Q: What does TM give for rhombohedral CrCuTe2 (R-3m) (pressure: 2 GPa)?
A: The electronic density of states near the Fermi level (within about 0.2 eV) is 0.222 states/eV per atom, the Fermi velocity averaged over the Fermi surface is 2.803 10⁵ m/s, the spin polarisation of the electronic states near the Fermi level is 24.10 % and the largest local magnetic moment (spin contribution) is 2.952 μ_B.

When GdRu2Si2 (I4/mmm) is measured, the saturation moment per atom is 1.4 μB (ThCr2Si2-type tetragonal, forced ferromagnetic, single crystal, 5 K, magnetization).
Q: What does r2SCAN give for GdRu2Si2 (I4/mmm)?
A: The total magnetic moment per atom is 1.44 μ_B/atom.

Q: What does HSE06 give for Zr2SSeTe2 (Pmm2)?
A: The theoretical E_g is 0.00 eV.

Task: estimate the PBEsol result for tetragonal Ge2S8SiSn (P-4).
Answer: density 3.155 g cm⁻³, mean nearest-neighbour (NN) spacing 2.209 Å, length of lattice vector a 5.601 Å, cell length c 9.203 Å and avg. NN distance at the S site (2 neighbors) 2.258 Å

Q: What does PBEsol give for tetragonal BaIrO4Rb2 (I-4m2) (in the K2BaIrO4 lattice)?
A: The total magnetic moment per atom is 0.00 μ_B/atom.

Q: What does HSE12s give for orthorhombic Ca2LaNaSe4 (Cmmm)?
A: The theoretical E_g is 2.86 eV.

Task: estimate the PBEsol result for FeIr4In3 (P4/mmm) (+1.2% biaxial strain in the (001) plane) (remark: doubtful).
Answer: magnetocrystalline anisotropy energy (positive for an easy axis) 0.293 meV atom⁻¹ and magnetocrystalline anisotropy energy density (positive for an easy axis) 2.963 MJ/m³

Task: estimate the r2SCAN result for hexagonal AsFe3W2 (P63/mmc).
Answer: electronic density of states near the Fermi level (within about 0.4 eV) 0.613 states/eV per atom, spin polarisation of the electronic states near the Fermi level -9.53 % and largest local magnetic moment (spin contribution) 2.600 μ_B

Task: estimate the HSE06+D3(BJ) result for TaTiVSnS8 (P2/m).
Answer: largest local magnetic moment (spin contribution) 1.825 μ_B

Task: estimate the r2SCAN result for orthorhombic PtTa (Pmma).
Answer: density 19.29 g cm⁻³, mean nearest-neighbour (NN) spacing 2.787 Å, length of lattice vector a 4.645 Å, unit-cell parameter b 2.787 Å, cell length c 5.003 Å and avg. NN distance at the Pt site (12 neighbors) 2.839 Å

Q: What does MACE-MPA-0 (machine-learned potential) give for tetragonal Ge2NbO8Zr (P-42m)?
A: The E_f is -2.30 eV atom⁻¹.

Task: estimate the r²SCAN+rVV10 result for Sn2CdO2I2 (C2/m) (on the lattice of Pb2CdO2I2).
Answer: mean nearest-neighbour (NN) spacing 2.396 Å and avg. NN distance at the Sn site (3 neighbors) 2.265 Å

Q: What does PBEsol give for Ga4GeSb2Te (Cm)?
A: The E_f is -0.11 eV atom⁻¹.

Task: estimate the r²SCAN+rVV10 result for O3-CoO2.
Answer: total magnetic moment per atom 0.33 μ_B/atom

Q: What does r2SCAN give for monoclinic GeSn (P21)?
A: The d_min(Sn–any atom) is 2.659 Å.

Q: What does r2SCAN give for Cd4ZnS5 (I-4m2) (-2.4% biaxial strain in the (001) plane)?
A: The strong-absorption edge at α = 10 × 10⁴ cm⁻¹ is 3.219 eV, the reflectivity R(λ = 589 nm) is 19.65 %, the 589 nm refractive index is 2.569, the 193 nm refractive index is 2.423 and the k (193 nm) is 1.723.

Task: estimate the PBEsol result for orthorhombic AgAu2Fe4 (Cmmm).
Answer: E_f 0.24 eV atom⁻¹

Task: estimate the PET-OMat-S (machine-learned potential) result for orthorhombic AlCoNbTi3 (Amm2).
Answer: E_f -0.20 eV atom⁻¹

Q: What does SCAN+rVV10 give for trigonal GaIn7S4Se4 (P3m1) (pressure: 2 GPa)?
A: The harmonic average of the effective mass of holes over crystal directions is 0.265 m_e.

Q: What does B3LYP give for monoclinic AlCl6Y (C2) (+1% (001) biaxial strain)?
A: The theoretical minimum direct energy gap is 6.225 eV.

Experiment gives LaRu4Sb12 (Im-3) a = 9.27 Å (filled skutterudite).
Task: estimate the PBEsol result for filled skutterudite LaRu4Sb12.
Answer: length of lattice vector a 9.267 Å, density 8.365 g cm⁻³ and mean nearest-neighbour (NN) spacing 2.656 Å

Q: What does PET-OMAD-S (machine-learned potential) give for cubic GaSb (-0.8% (001) biaxial strain)?
A: The strain energy E_s is 0.824 meV atom⁻¹ and the mean in-plane stress σ_∥ (positive = tensile) is -0.579 GPa.

Q: What does PET-OMat-S (machine-learned potential) give for TaCo5 (C2/m)?
A: The polycrystalline shear modulus in the Voigt-Reuss-Hill approximation is 89.37 GPa, the polycrystalline Young's modulus (Hill) is 231.5 GPa, the ν_H is 0.295, the polycrystalline P-wave velocity is 5.247 km s⁻¹, the polycrystalline transverse sound velocity is 2.828 km s⁻¹ and the Debye temperature derived from elastic moduli is 413.1 K.

Q: What does MS0 give for stannite CdCu2S4Sn (I-42m) (uniaxial [100] strain of -0.5%)?
A: The V/N is 21.3 Å³ per atom.

Task: estimate the rev-vdW-DF2 result for La2AsBr2 (P-3m1) (on the lattice of La2PBr2).
Answer: electronic density of states near the Fermi level (within about 0.2 eV) 0.350 states/eV per atom

Q: What does PBEsol+DMFT give for cubic CuLuO3 (Pm-3m) (in the LaCuO3 lattice)?
A: The theoretical E_g is 0.00 eV.

Q: What does r2SCAN give for tetragonal BaPRu2Si (I4mm)?
A: The density is 6.560 g cm⁻³, the mean nearest-neighbour (NN) spacing is 2.548 Å, the length of lattice vector a is 4.156 Å, the cell length c is 11.68 Å and the avg. NN distance at the Si site (4 neighbors) is 2.345 Å.

Task: estimate the vdW-DF-cx result for hexagonal Ga4MgSr (P-6m2).
Answer: electronic density of states near the Fermi level (within about 0.2 eV) 0.267 states/eV per atom

Task: estimate the PBEsol result for tetragonal SSe4Sn5 (I4/m) (in the Pb5SSe4 lattice).
Answer: mean nearest-neighbour (NN) spacing 2.991 Å and avg. NN distance at the Sn site (6 neighbors) 3.028 Å

Task: estimate the PBEsol result for rhombohedral Al2Ga5P4Sb3 (R3m) (-2.4% (10-10) biaxial strain).
Answer: V/N 23.0 Å³ per atom

Q: What does r2SCAN give for trigonal CGaTaTi (P-3m1)?
A: The electronic density of states near the Fermi level (within about 0.2 eV) is 0.278 states/eV per atom.

Task: estimate the r2SCAN result for Ag2Te2O7 (Imma) (-0.75% biaxial strain in the (001) plane).
Answer: longest center-to-vertex distance in the Ag coordination polyhedron 2.831 Å and strain component in the direction normal to (001) 0.968 %